DFT results

TaW6Mo intermetallic (Cmmm), lead replacing molybdenum, 1 in 4
functional: DFT-r2SCAN
length of lattice vector a: 6.381 Å
lattice constant b: 9.032 Å
lattice parameter c: 4.520 Å
average distance from the dopant site to its 8 nearest neighbors: 2.841 Å
ΔV_atom/V_atom: 1.231 %

TiGeO4 (P2_12_12), silicon replacing germanium, 1 in 8
functional: DFT-r2SCAN
length of lattice vector a: 4.419 Å
lattice constant b: 4.804 Å
lattice parameter c: 5.412 Å
average distance from the dopant site to its 6 nearest neighbors: 1.818 Å
ΔV_atom/V_atom: -1.019 %

CrWN2 (Cm), Ti substituting for W, 1 in 8
functional: DFT-PBEsol
length of lattice vector a: 4.899 Å
lattice constant b: 2.877 Å
lattice parameter c: 5.474 Å
average distance from the dopant site to its 6 nearest neighbors: 2.131 Å
ΔV_atom/V_atom: -0.796 %

CuInSn2 intermetallic (P4/mmm), gallium replacing indium, 25% Ga
functional: DFT-r2SCAN
remark: doubtful: the k-mesh, or the interpolation on it, may be too coarse
length of lattice vector a: 3.309 Å
lattice parameter c: 8.122 Å
average distance from the dopant site to its 12 nearest neighbors: 3.342 Å

Ir2ZnAl intermetallic (P4/mmm), copper replacing iridium, 1 in 16
functional: DFT-PBEsol
length of lattice vector a: 2.981 Å
lattice parameter c: 5.992 Å
average distance from the dopant site to its 8 nearest neighbors: 2.589 Å
ΔV_atom/V_atom: -0.203 %

Co5B2P (Fmmm), palladium replacing cobalt (4-fold site), 1 in 20
functional: DFT-r2SCAN
length of lattice vector a: 7.697 Å
lattice constant b: 7.712 Å
lattice parameter c: 10.00 Å
average distance from the dopant site to its 4 nearest neighbors: 2.224 Å
ΔV_atom/V_atom: 1.678 %

Fe2B3 (P63/mmc)
functional: DFT-r2SCAN
length of lattice vector a: 2.749 Å
lattice parameter c: 11.82 Å

Sr2MgTeO6 (C2/m), chlorine replacing oxygen (5-fold site), 1 in 24
functional: DFT-HSE06
length of lattice vector a: 9.968 Å
lattice constant b: 5.618 Å
lattice parameter c: 5.657 Å
average distance from the dopant site to its 2 nearest neighbors: 2.423 Å
ΔV_atom/V_atom: 5.363 %

iron tetranitride (P-1)
functional: DFT-r2SCAN
length of lattice vector a: 2.960 Å
lattice constant b: 3.747 Å
lattice parameter c: 3.769 Å
density ρ: 4.984 g/cm3
mean distance to the closest neighbouring atom: 1.448 Å
minimum atomic pair distance r_min: 1.314 Å

FrRuF6 (francium ruthenium fluoride) (R-3m)
functional: DFT-HSE06
length of lattice vector a: 8.232 Å
lattice parameter c: 8.349 Å
density ρ: 4.454 g/cm3
mean distance to the closest neighbouring atom: 2.031 Å
minimum atomic pair distance r_min: 1.855 Å

KYIn2I6 (potassium yttrium indium iodide) (R3)
functional: DFT-HSE06
length of lattice vector a: 8.626 Å
lattice parameter c: 22.31 Å

tetraarsenic triselenide (R-3m), phosphorus replacing arsenic (3-fold site), 1 in 28
functional: rVV10
length of lattice vector a: 3.858 Å
lattice parameter c: 38.99 Å
average distance from the dopant site to its 3 nearest neighbors: 2.475 Å
ΔV_atom/V_atom: -0.399 %

Hf2ZrPd4Si4 (hafnium zirconium palladium silicide) (C2/m)
functional: DFT-r2SCAN
length of lattice vector a: 7.856 Å
lattice constant b: 13.03 Å
lattice parameter c: 3.969 Å

WMoSSe3 (P-6m2), chromium replacing molybdenum, 1 in 6
functional: r²SCAN+rVV10
length of lattice vector a: 3.259 Å
lattice parameter c: 25.91 Å
average distance from the dopant site to its 6 nearest neighbors: 2.438 Å
ΔV_atom/V_atom: -0.630 %

ZrTi5C6 (zirconium titanium carbide) (P-3m1), nitrogen replacing carbon (site 1 of 3), 1 in 24
functional: DFT-r2SCAN
length of lattice vector a: 3.110 Å
lattice parameter c: 15.18 Å
average distance from the dopant site to its 6 nearest neighbors: 2.234 Å
ΔV_atom/V_atom: -0.304 %

gadolinium stannate (Fd-3m), silicon replacing oxygen (next to 4 Gd), 1 in 28
functional: DFT-PBEsol
length of lattice vector a: 10.57 Å
average distance from the dopant site to its 4 nearest neighbors: 2.524 Å
ΔV_atom/V_atom: 3.326 %

LaRhNiP2 (lanthanum rhodium nickel phosphide) (Cmme)
functional: DFT-r2SCAN
length of lattice vector a: 5.818 Å
lattice constant b: 5.820 Å
lattice parameter c: 9.473 Å

MgNi2Cu3 (C2/m), Zn substituting for Cu, 1 in 18
functional: DFT-PBEsol
length of lattice vector a: 8.838 Å
lattice constant b: 5.115 Å
lattice parameter c: 6.933 Å
average distance from the dopant site to its 12 nearest neighbors: 2.582 Å
ΔV_atom/V_atom: 0.549 %

WMo3S3Se5 (Pm), tellurium replacing selenium (site 4 of 5), 1 in 10
functional: r²SCAN+D3(BJ)
length of lattice vector a: 5.648 Å
lattice constant b: 3.265 Å
lattice parameter c: 12.98 Å
average distance from the dopant site to its 3 nearest neighbors: 2.694 Å
ΔV_atom/V_atom: 1.914 %

PbSnSe2 (lead tin selenide) (P2/m)
functional: DFT-PBEsol
length of lattice vector a: 8.489 Å
lattice constant b: 6.019 Å
lattice parameter c: 9.505 Å

Ga3AlNP3 (Pmm2), germanium replacing aluminum, 1 in 4
functional: DFT-r2SCAN
length of lattice vector a: 3.699 Å
lattice constant b: 3.714 Å
lattice parameter c: 10.39 Å
average distance from the dopant site to its 4 nearest neighbors: 2.331 Å
ΔV_atom/V_atom: 0.332 %

zinc sulfide (P3m1), germanium replacing zinc (site 1 of 8), 1 in 24
functional: DFT-r2SCAN
length of lattice vector a: 3.820 Å
lattice parameter c: 25.17 Å
average distance from the dopant site to its 4 nearest neighbors: 2.571 Å
ΔV_atom/V_atom: 1.524 %

Ti2MoGa2 intermetallic (P4/mbm)
functional: DFT-r2SCAN
length of lattice vector a: 6.769 Å
lattice parameter c: 3.416 Å

Rh3Cu intermetallic (I4/mmm), silver replacing copper, 1 in 8
functional: DFT-r2SCAN
length of lattice vector a: 3.760 Å
lattice parameter c: 7.581 Å
average distance from the dopant site to its 12 nearest neighbors: 2.709 Å
ΔV_atom/V_atom: 1.197 %

Pb5Sn2S5Se2 (Cm)
functional: DFT-r2SCAN
length of lattice vector a: 7.329 Å
lattice constant b: 4.234 Å
lattice parameter c: 24.32 Å

MgCu2SiSe4 (I-42m), Sn substituting for Si, 1 in 4
functional: DFT-r2SCAN
length of lattice vector a: 5.705 Å
lattice parameter c: 11.02 Å
average distance from the dopant site to its 4 nearest neighbors: 2.553 Å
ΔV_atom/V_atom: 2.317 %

Ga14Se7Bi2Te12 (P1), middle pair
functional: DFT-r2SCAN
length of lattice vector a: 10.24 Å
lattice constant b: 10.90 Å
lattice parameter c: 11.15 Å
shortest Bi–Bi distance: 4.127 Å

pentamolybdenum trisilicide (C2/c), hafnium replacing molybdenum (15-fold site), 1 in 20
functional: DFT-r2SCAN
length of lattice vector a: 10.85 Å
lattice constant b: 9.677 Å
lattice parameter c: 4.920 Å
average distance from the dopant site to its 15 nearest neighbors: 2.911 Å
ΔV_atom/V_atom: 1.172 %

NdBi2O4I (P4/mmm)
functional: DFT-PBEsol
length of lattice vector a: 3.944 Å
lattice parameter c: 9.518 Å
lab value: a = 3.96, c = 9.611 Å (diffraction)

KHClI (Pm), rubidium replacing potassium, 1 in 8
functional: DFT-r2SCAN
length of lattice vector a: 4.901 Å
lattice constant b: 4.684 Å
lattice parameter c: 6.670 Å
average distance from the dopant site to its 6 nearest neighbors: 3.566 Å
ΔV_atom/V_atom: 1.211 %

TaNb2 intermetallic, (001) thin film, about 10 Å thick
functional: DFT-PBEsol
length of lattice vector a: 3.271 Å
mean distance to the closest neighbouring atom: 2.774 Å
distance between the outermost atomic planes: 7.930 Å

Sr2Au4CuSi3 (strontium gold copper silicide) (P-4m2), silver replacing gold (site 2 of 3), 1 in 12
functional: DFT-r2SCAN
length of lattice vector a: 4.433 Å
lattice parameter c: 10.12 Å
average distance from the dopant site to its 4 nearest neighbors: 2.645 Å
ΔV_atom/V_atom: 0.141 %